DFT results

* triclinic K2Sb2SSe3 in P1, no. 1: SevenNet-l3i5 (machine-learned potential) heat of formation -0.7 eV/atom
* hexagonal Cs3Bi in P6_3/mmc, no. 194: r2SCAN meta-GGA heat of formation -0.5 eV/atom
* triclinic AgAuTl2Te8 in P-1, no. 2: PET-MAD-S 1.6 (machine-learned potential) heat of formation 0.0 eV/atom
* rhombohedral MgGeO3 in R32, no. 155: r2SCAN meta-GGA heat of formation -2.3 eV/atom; vs experimental value: MgGeO3 (phase not stated): formation enthalpy = -1208.3 kJ/mol (298 K)
* Zr3S4Te2 in P-3m1: r2SCAN+D3(BJ) heat of formation -1.6 eV/atom
* hexagonal Zr4GeCdC2 in P-6m2, no. 187: RPA@r2SCAN heat of formation -0.8 eV/atom
* tetragonal Ca2ZrS2Se2 in I4/mmm, no. 139: DFT (PBEsol) heat of formation -1.6 eV/atom
* IrGe in P21/c: DFT (PBEsol) heat of formation -0.3 eV/atom; vs experimental value: IrGe (Pnma): formation enthalpy = -66.21 kJ/mol (direct synthesis calorimetry)
* hexagonal RhCo6Pt in P-6m2, no. 187: TPSS (remark: doubtful: it includes the strain energy of another functional's geometry) heat of formation 0.0 eV/atom
* monoclinic CeFeC2 in Cc, no. 9: PET-OMat-S (machine-learned potential) heat of formation -0.3 eV/atom
* triclinic Ti2SSe3 in P-1, no. 2: vdW-DF2 (remark: doubtful: it includes the strain energy of another functional's geometry) heat of formation -1.3 eV/atom
* tetragonal Hf5Zn in P4/mmm, no. 123: MS-PBEl heat of formation -0.1 eV/atom
* Ca3Cu3As2Sb in P-62m: DFT (PBEsol) heat of formation -0.7 eV/atom
* rhombohedral PtAgSn6 in R-3, no. 148: PET-OMAD-S (machine-learned potential) heat of formation -0.1 eV/atom
* monoclinic CsAlS2 in C2/c, no. 15: HSE06 hybrid DFT heat of formation -1.5 eV/atom
* K2IrBr6 in Fm-3m: DFT (PBEsol) heat of formation -1.1 eV/atom
* BaSr2Mg3O6 in C2: r2SCAN meta-GGA heat of formation -2.8 eV/atom
* rhombohedral Mg2Mn2S3Se in R3m, no. 160: rSCAN (remark: not the ground state; doubtful: it includes the strain energy of another functional's geometry) heat of formation -1.3 eV/atom
* orthorhombic CoPtZrSi2 in F222, no. 22: r2SCAN+rVV10 (remark: doubtful: it includes the strain energy of another functional's geometry) heat of formation -0.8 eV/atom
* triclinic C22H12Te4 in P-1, no. 2: PBEsol+D3(BJ) (remark: doubtful: it includes the strain energy of another functional's geometry) heat of formation 0.2 eV/atom
* tetragonal SnBr2 in P4_2/mnm, no. 136: HSE06 hybrid DFT (remark: doubtful: it includes the strain energy of another functional's geometry) heat of formation -0.8 eV/atom; vs experimental value: SnBr2 (Pnma): formation enthalpy = -63.6 kcal/mol (single crystal, 298 K)
* trigonal Sn2S3Te in P3m1, no. 156: HSE06+D3(BJ) heat of formation -0.4 eV/atom
* orthorhombic Cs2TlAs in Amm2, no. 38: r2SCAN meta-GGA heat of formation -0.4 eV/atom
* monoclinic Fe2Au6Cu in C2/m, no. 12: DFT (PBEsol) heat of formation 0.1 eV/atom